Computed values

formula, space group, case, method, remark, result, observed
In-Ag-Cu-Sn compound InAgCu₂Sn₈, #139, -, MACE-MPA-0 (machine-learned potential), -, enthalpy of formation 0.1 eV atom⁻¹, -
Ta-Cu-Al compound Ta₃CuAl₂, #6, -, DFT (PBEsol), -, density of electronic states g(E) within roughly 0.2 eV on either side of the Fermi level 0.575 states/eV per atom; intraband plasma frequency ωp (isotropic average) 3.310 eV; direction-averaged ρλ 16.94 10⁻¹⁶ Ω m², -
Cr-Ir compound Cr₇Ir, #139, -, DFT (r2SCAN), doubtful, magnetization M 0.4 μB/atom, -
rubidium lanthanum bismuth telluride (Rb₂LaBiTe₄), #10, -, PET-MAD-S 1.6 (machine-learned potential), -, lowest zone-centre optic mode frequency (negative when imaginary) 33.74 cm-1, -
ZrWGeSi₃, #99, -, DFT (PBEsol), -, bulk modulus B0 170 GPa, -
Li2LuAlO4, I-42m, -, DFT (PBEsol), without LO-TO splitting, highest Γ-point phonon frequency 706 cm-1, -
NaBiF₄ (sodium bismuth fluoride), #141, -, HSE12s, without LO-TO splitting, highest Γ-point phonon frequency 451 cm-1, -
Na₂SnZrSe₃S, #6, -, AM05, -, alloy formation enthalpy from the P2/m parent compounds Na₂SnZrSe₄ and Na₂SnZrS₄ 2.111 meV atom⁻¹, -
CrO₂ (chromium dioxide), #205, -, TM, -, V/N 9 A^3/atom, CrO2 (P42/mnm): volume 9.50 Å³/atom (diffraction)
lithium copper germanide (LiCu₆Ge), #187, -, r2SCAN+rVV10, -, density of electronic states g(E) within roughly 0.2 eV on either side of the Fermi level 0.261 states/eV per atom, -
LaIrP, I41md, -, vdW-DF-cx, -, V/N 20 A^3/atom, -
CuAlSe2, P42/m, "+2.25% biaxial strain in the (001) plane, other dimensions held", SOGGA, -, lowest zone-centre optic mode frequency (negative when imaginary) 45.16 cm-1, -